{"compound": "rhombohedral BiAlO3", "space_group": "R3c", "method": "DFT-PBEsol", "D_calc [g/cm³]": 8.573, "mean nearest-neighbor separation [Å]": 1.974, "a-axis length [Å]": 5.363, "c-axis lattice parameter [Å]": 13.25, "avg. NN distance at the Al site (6 neighbors) [Å]": 1.923, "lab value": "density 8.201 g/cm³ (perovskite, from unit-cell volume), a = 5.375, c = 13.391 Å (powder)"}
{"compound": "Hf8Cr", "space_group": "I4/mmm", "method": "DFT (r2SCAN)", "D_calc [g/cm³]": 12.96, "mean nearest-neighbor separation [Å]": 2.881, "a-axis length [Å]": 10.70, "c-axis lattice parameter [Å]": 3.312, "mean first-shell distance at the Hf site [Å]": 3.155}
{"compound": "NaSr2Ca2B3N6", "space_group": "Fmmm", "method": "hybrid DFT (HSE06)", "D_calc [g/cm³]": 3.276, "mean nearest-neighbor separation [Å]": 1.783, "a-axis length [Å]": 7.378, "unit-cell edge length b [Å]": 10.12, "c-axis lattice parameter [Å]": 10.72, "avg. NN distance at the Ca site (6 neighbors) [Å]": 2.585}
{"compound": "TaW4MoP6", "space_group": "P3m1, #156", "method": "DFT (r2SCAN)", "D_calc [g/cm³]": 9.881, "mean nearest-neighbor separation [Å]": 2.387, "a-axis length [Å]": 3.104, "c-axis lattice parameter [Å]": 24.14, "avg. NN distance at the P site (4 neighbors) [Å]": 2.402}
{"compound": "AlGa3Sb2As2", "space_group": "R3m, #160", "method": "DFT (r2SCAN)", "D_calc [g/cm³]": 5.056, "mean nearest-neighbor separation [Å]": 2.511, "a-axis length [Å]": 4.179, "c-axis lattice parameter [Å]": 41.02, "avg. NN distance at the Sb site (4 neighbors) [Å]": 2.614}
{"compound": "NiCu3Al", "space_group": "I4mm, #107", "method": "DFT-PBEsol", "D_calc [g/cm³]": 7.879, "mean nearest-neighbor separation [Å]": 2.464, "a-axis length [Å]": 2.948, "c-axis lattice parameter [Å]": 13.40, "avg. NN distance at the Ni site (14 neighbors) [Å]": 2.621}
{"compound": "CdSiO3 (cadmium metasilicate)", "space_group": "R-3, #148", "method": "DFT-PBEsol", "D_calc [g/cm³]": 6.010, "mean nearest-neighbor separation [Å]": 1.872, "a-axis length [Å]": 4.893, "c-axis lattice parameter [Å]": 15.07, "avg. NN distance at the Cd site (3 neighbors) [Å]": 2.178, "lab value": "CdSiO3 (monoclinic, P21/c): density 5.1 g/cm³ (298 K)"}
{"compound": "Rh6PdPt", "space_group": "Cmmm, #65", "method": "DFT (r2SCAN)", "D_calc [g/cm³]": 13.58, "mean nearest-neighbor separation [Å]": 2.704, "a-axis length [Å]": 5.415, "unit-cell edge length b [Å]": 7.669, "c-axis lattice parameter [Å]": 5.413, "avg. NN distance at the Pd site (12 neighbors) [Å]": 2.709}